Calculated properties

Compound & Theory & Mean atomic volume [Å^3/atom] & experiment \\
\hline
L21 ScPd$_{2}$Ga & DFT (LDA) & 15.1 & volume 15.97 Å³/atom (diffraction) \\